Task: estimate the r2SCAN with independent particles and HSE06's gap, where absorption reaches 1 per μm result for CaSnO3 [#148] (remark: by direct transitions alone, 0.28 eV above the indirect gap).
Answer: photon energy at which absorption reaches 1 per μm 5.13 eV

Task: estimate the r2SCAN+rVV10 result for Cu2ZnSiSeS3 [Cm].
Answer: shear modulus 36 GPa and Young's modulus 95 GPa

Task: estimate the r²SCAN result for Nd2Co2SiC [#71].
Answer: volume 17.7 Å³ per atom
Measurements on it find a volume of 17.99 Å³/atom (296 K, diffraction).

Task: estimate the r²SCAN result for GeVO2 [#166].
Answer: magnetic moment 0.00 μB per atom

Q: What does r²SCAN give for V5Se4 [#87] (non-spin-polarized)?
A: The volume is 17.0 Å³ per atom.

Q: What does the Boltzmann equation for a metal (on r2SCAN's electron-phonon coupling, with PBEsol's spin-orbit correction) give for W2B [#87] (spin-orbit: if heavy)?
A: The phonon-limited resistivity at 300 K in r2SCAN, with any correction for spin-orbit coupling is 31.51 μΩ cm, the phonon-limited resistivity at 300 K along the best direction is 28.08 μΩ cm, the ratio of the highest to the lowest resistivity by direction is 1.19, the mean free path of electrons at 300 K in r2SCAN, with any correction for spin-orbit coupling is 4.0 nm, the Drude lifetime of the electrons at 300 K in r2SCAN, with any correction for spin-orbit coupling is 6.4 fs and the resistivity at 300 K of a square wire 8 nm wide in r2SCAN, with any correction for spin-orbit coupling is 40.7 μΩ cm.

Q: What does r²SCAN give for Sm2Tc3Si4 [#2]?
A: The density is 7.85 g/cm³, the energy above competing phases is 26 meV/atom and the states at Fermi level is 0.35 per eV per atom.

Q: What does r²SCAN give for Ba2LuBiO6 [#148]?
A: The electronic permittivity is 4.60, the lowest optical vibration at Γ is 20 cm⁻¹, the highest vibration at Γ, with the longitudinal shift is 687 cm⁻¹, the lowest polar vibration is 95 cm⁻¹ and the static birefringence is 0.49.

Q: What does Boltzmann equation in r2SCAN+rVV10, with Bi's mass set to 121.8 give for Cd2Sn2Bi3P [#5] (temperature: 300, mass of: Bi, mass: 121.8)?
A: The mean width of the phonons, as a share of their frequency, at 300 K by the Boltzmann equation in r2SCAN, with one element's mass changed is 2.95 %, the share of the lattice thermal conductivity that is tunnelling between modes at 300 K by the Boltzmann equation in r2SCAN, with one element's mass changed is 6.28 %, the share of the heat-carrying phonons' scattering that is by four-phonon collisions at 300 K by the Boltzmann equation in r2SCAN, with one element's mass changed is 25.0 % and the free path beyond which half of the heat is carried at 300 K by the Boltzmann equation in r2SCAN, with one element's mass changed is 11.7 nm.

Q: What does r2SCAN+D4 give for the (0001) surface of Sc2SiI2 [R-3m]?
A: The work function is 4.55 eV.

Q: What does r²SCAN give for theta-Ni2Si [P63/mmc]?
A: The volume is 10.6 Å³ per atom.
In the lab, it shows a volume of 10.22 Å³/atom (diffraction).

Q: What does r2SCAN+rVV10 give for GeNb2O6 [#9]?
A: The bulk modulus is 114 GPa.

Task: estimate the r2SCAN0 result for GaSiO3 [#162].
Answer: volume 11.2 Å³ per atom

Task: estimate the isotropic Eliashberg theory in r2SCAN result for Pr4GaSe3 [#166] (spin-orbit: if heavy).
Answer: superconducting temperature by isotropic Eliashberg theory in r2SCAN, with any correction for spin-orbit coupling 1.0 K

Q: What does PBEsol, with the gap widened to HSE06's give for Zn2SnS4 [#82] (carriers: holes)?
A: The electronic permittivity with the gap widened to HSE06's is 5.5 and the static permittivity with the gap widened to HSE06's is 8.9.

Q: What does HSE06 give for ErInO3 [P63cm] (remark: 4f levels left out)?
A: The theoretical band gap is 3.51 eV.